At the HSE06 hybrid DFT level, SnPb2SiO8 [P2/m] shows a volume of 11.7 Å³/atom.

According to r2SCAN meta-GGA, SnCGeSi5 [No. 25] has a volume of 19.1 Å³/atom.

At the HSE06+D3 level, ZrSe2 (zirconium diselenide) [No. 166] (+1.5% equibiaxial strain in (0001)) shows a volume of 27.3 Å³/atom.

At the r2SCAN meta-GGA level, CuSrTeF [No. 129] (-1.2% strain applied along the [100] axis) shows a volume of 20.6 Å³/atom.

According to PET-OMat-S (machine-learned potential), ZnHg2PbTe4 [No. 115] has a volume of 37.6 Å³/atom.

According to HSE06 hybrid DFT, Cu2Pt2AsPS4 [No. 8] (at 8 GPa) has a volume of 16.1 Å³/atom.

According to r2SCAN meta-GGA, TiCr5 [C2/m] has a volume of 12.0 Å³/atom.

According to optPBE-vdW, PdHfGeSi [No. 31] has a volume of 17.9 Å³/atom.

Experimentally, ZnAl2Se4 (I-4) has a volume of 23.58 Å³/atom (diffraction). According to DFT-LDA, ZnAl2Se4 [P-42m] has a volume of 22.7 Å³/atom.

At the PBEsol+D3 level, Cd3MgSe2Te2 [No. 35] shows a volume of 29.6 Å³/atom.

According to TM, VRbI6 [No. 12] has a volume of 40.6 Å³/atom.

At the HSE06 hybrid DFT level, GaHf2C [No. 166] shows a volume of 16.2 Å³/atom.

Measurements on CsBrF6 (R-3) find a volume of 17.48 Å³/atom (diffraction). According to HSE06 hybrid DFT, CsBrF6 (cesium hexafluorobromate) [No. 166] has a volume of 20.2 Å³/atom.

At the BEEF-vdW level, ZnCu2GeTe4 [No. 82] shows a volume of 28.9 Å³/atom.

According to DFT (PBEsol), Sc2Se [I4/mmm] has a volume of 18.7 Å³/atom.

At the r2SCAN+SOC level, AlTaNb [No. 74] shows a volume of 17.6 Å³/atom.

According to DFT-LDA, BiZn3I3 [No. 6] has a volume of 32.6 Å³/atom.

At the DFT (PBEsol) level, Zn3Cd2S2Se3 [No. 160] (+2% equibiaxial strain in (11-20)) shows a volume of 23.8 Å³/atom.

At the r2SCAN meta-GGA level, Ag2CdGeCl6 [R3] shows a volume of 24.3 Å³/atom.

According to PET-OMAD-S (machine-learned potential), Rb2ZrCl2I4 [C2/m] (+0.5% biaxial strain in the (001) plane) has a volume of 37.0 Å³/atom.

In experiments on GeS (Pnma), the volume is 20.48 Å³/atom (diffraction). According to DFT-LDA, GeS (germanium monosulfide) [No. 198] has a volume of 18.9 Å³/atom.

According to rigid-ion Morse (force field), Sr2SnO4 (strontium orthostannate) [No. 64] (remark: doubtful) has a volume of 15.0 Å³/atom.

At the HSE06 hybrid DFT level, InHg2KSe4 [No. 23] shows a volume of 32.5 Å³/atom.

According to r2SCAN meta-GGA, Al3Ti2 [No. 43] has a volume of 16.0 Å³/atom.